Simulation summary

With SevenNet-l3i5 (machine-learned potential), we obtain for BaPbCdO2Br2 (space group Cm) an average volume per atom of 26.1 Å^3/atom.

Calculations on ordered Be2Si0.5Ge0.5 (space group R-3m, rhombohedral) with r²SCAN yield an average volume per atom of 12.6 Å^3/atom.

With HSE06, we obtain for ordered Sn0.5Si0.5O2 (space group I-4, tetragonal) an average volume per atom of 18.4 Å^3/atom.

With r2SCAN+SOC, we obtain for AgNa3Br3I (space group Cm, monoclinic) an average volume per atom of 35.6 Å^3/atom.

With SevenNet-0 (machine-learned potential), we obtain for the manganese nickel oxide MnNiO2 (space group Cmmm, orthorhombic) an average volume per atom of 10.5 Å^3/atom.

With HSE06, we obtain for CsRbHgTe (space group F-43m) an average volume per atom of 44.0 Å^3/atom.

Calculations on intermetallic CaRu2Al3 (space group P4/mmm, tetragonal) with HISS yield an average volume per atom of 16.2 Å^3/atom.

Calculations on Al2Ga2P2BiSb (space group Pmm2) with HISS yield an average volume per atom of 24.7 Å^3/atom.

Calculations on AlBN2 (space group R3m, rhombohedral) (biaxially strained by +2% in the (0001) plane) with GGA-PBEsol yield an average volume per atom of 8.5 Å^3/atom.

Measurements on unstrained V2O5 (Pmmn) find a volume of 12.91 Å³/atom (diffraction). Calculations on beta-vanadium pentoxide (biaxially strained by +2.4% in the (001) plane) with r2SCAN+rVV10 yield an average volume per atom of 11.4 Å^3/atom.

Calculations on intermetallic NbRu2RhAl2 (space group P4mm, tetragonal) with r²SCAN yield an average volume per atom of 14.2 Å^3/atom.

With revTPSS, we obtain for intermetallic AgCuAl2 (space group R3m, rhombohedral) an average volume per atom of 14.7 Å^3/atom.

With r²SCAN, we obtain for In2Ag2SeS3 (space group C2, monoclinic) an average volume per atom of 25.4 Å^3/atom.

As measured, unstrained HfO2 (P21/c) has a volume of 11.53 Å³/atom (diffraction). With GGA-PBEsol, we obtain for monoclinic HfO2 (space group P21/c) (-1.2% uniaxial strain along [100]) an average volume per atom of 11.2 Å^3/atom.

In the lab, Si2N2O (Cmc21) shows a volume of 11.70 Å³/atom (diffraction). With mBEEF, we obtain for Si2N2O (space group Cmc21) an average volume per atom of 11.8 Å^3/atom.

Experiment gives Rb2PtCl6 (Fm-3m) a volume of 26.82 Å³/atom (diffraction). With GGA-PBEsol, we obtain for vacancy-ordered double perovskite rubidium hexachloroplatinate an average volume per atom of 26.9 Å^3/atom.

When GaN (P63mc) is measured, the volume is 11.52 Å³/atom (diffraction). With vdW-DF3-opt2, we obtain for gallium nitride an average volume per atom of 11.5 Å^3/atom.

Calculations on V2Ru3Zn (space group P4/mmm) with OFR2 yield an average volume per atom of 13.2 Å^3/atom.

With PET-OMat-S (machine-learned potential), we obtain for Fe2Pb2OS2F2 (space group I4/mmm, tetragonal) an average volume per atom of 17.3 Å^3/atom.

Calculations on Lu4SiGe3O14 (space group R-3m) with r2SCAN+D3(BJ) yield an average volume per atom of 10.4 Å^3/atom.

Calculations on Al2BP2As (space group P3m1, trigonal) (biaxially strained by -1.5% in the (10-10) plane) with GGA-PBEsol yield an average volume per atom of 17.9 Å^3/atom.

With vdW-DF2, we obtain for Cd3Mg2SSe4 (space group R3m, rhombohedral) (biaxially strained by +0.75% in the (0001) plane) an average volume per atom of 29.8 Å^3/atom.

With r²SCAN, we obtain for intermetallic Mg4Rh3Cu (space group R-3m, rhombohedral) an average volume per atom of 14.7 Å^3/atom.

With vdW-DF2, we obtain for Li4ZnN2 (space group R-3m) an average volume per atom of 10.8 Å^3/atom.

With N12, we obtain for intermetallic Mo3In (space group Pm-3n, cubic) an average volume per atom of 16.3 Å^3/atom.

Calculations on the zinc tantalum vanadium oxide ZnTaVO6 (space group P1, triclinic) (biaxially strained by +1% in the (001) plane) with GGA-PBEsol yield an average volume per atom of 14.5 Å^3/atom.

With GGA-PBEsol, we obtain for the beryllium mercury sulfide BeHg3S4 (space group P-43m, cubic) an average volume per atom of 21.9 Å^3/atom.

Calculations on the scandium zirconium germanide ScZr3Ge2 (space group P-4m2, tetragonal) with MACE-MPA-0 (machine-learned potential) yield an average volume per atom of 19.9 Å^3/atom.

With r²SCAN, we obtain for the lanthanum scandium rhodium silicide LaScRhSi2 (space group I-4m2, tetragonal) an average volume per atom of 19.6 Å^3/atom.

With WC, we obtain for the potassium barium arsenide KBaAs (space group F-43m, cubic) an average volume per atom of 38.4 Å^3/atom.

Experimentally, unstrained AgC2N3 (Pnma) has a volume of 14.53 Å³/atom (diffraction). Calculations on silver dicyanamide (space group Pnma, orthorhombic) (under uniaxial strain of -3% in the [001] direction) with GGA-PBEsol yield an average volume per atom of 15.2 Å^3/atom.

Experimentally, ZrAl3 (I4/mmm) has a volume of 17.26 Å³/atom (diffraction). Calculations on cubic zirconium trialuminide with revTPSS yield an average volume per atom of 16.9 Å^3/atom.